## Ta₂NbGe₆ (C222, orthorhombic)
MACE-MPA-0 (machine-learned potential) results
G_VRH: 116.3 GPa
aggregate Young's modulus Y (VRH): 288.5 GPa
highest zone-center phonon frequency of the computed cell: 248.1 cm-1
energy relative to the composition-weighted average of TaGe₂ and NbGe₂ in their P6222 forms: -0.507 meV atom⁻¹

## TiCo₂Be (110) (Fm-3m, cubic), d_slab = 7.9 Å
DFT-r2SCAN results
D(E) averaged from about 0.2 eV below to about 0.2 eV above EF: 0.631 states/eV per atom

## MoSeTe (P-6m2, hexagonal), neutral vacant Te site, relative to the pure elements, supercell of 24 atoms
rev-vdW-DF2 results
defect formation enthalpy ΔHf: 2.30 eV

## Ti3Nb2CN4 (Cm), Ta substituting for Nb (next to 2 C and 4 N), 16.7% Ta
DFT-PBEsol results
D(E) averaged from about 0.4 eV below to about 0.4 eV above EF: 0.398 states/eV per atom

## ordered AlP₀.₇₅As₀.₂₅ (11-20) (R3m, rhombohedral), d_slab = 7.9 Å
PBE+D3(BJ) results
remark: doubtful: it includes the strain energy of another functional's geometry
surface energy γ: 1.06 J/m²

## LiOH, neutral vacant H site in a sheet, supercell of 24 atoms
DFT-PBE results
remark: doubtful
E_vac − E_VBM: 5.35 eV

## LaAlSi (I4₁md, tetragonal), neutral antisite Si on the Al sublattice, supercell of 30 atoms
DFT-r2SCAN results
average displacement of first-nearest-neighbor atoms away from the defect site: -0.026 Å
largest host-atom relaxation distance: 0.057 Å

## Sb2S3 (C2/m), Pb substituting for Sb (3-fold site), 1 in 12
MACE-MPA-0+D3(BJ) (machine-learned potential) results
ΔE_sub: -0.20 eV

## RuCuAl₄ (P2₁/m, monoclinic)
SevenNet-l3i5 (machine-learned potential) results
minimum optical phonon frequency ω_min at the Γ point (imaginary modes negative): 74.54 cm-1

## VPt₃Se₈ (P-3m1, trigonal), isolated sheet, layer number N = 1
PW91 results
D(E) averaged from about 0.2 eV below to about 0.2 eV above EF: 0.323 states/eV per atom
near-EF spin polarization: 79.26 %
maximum site-projected spin moment: 1.178 Bohr magnetons

## TiNbO₄ (100) (I-4m2, tetragonal), d_slab = 5.9 Å
WC results
E_vac − EF: 3.76 eV

## alpha-quartz SiO₂
HSE06@PBE results
calculated minimum direct band gap: 7.835 eV
expt.: SiO2 (P42/mnm): optical gap = 8.75 eV (single crystal, 290 K, optical absorption threshold)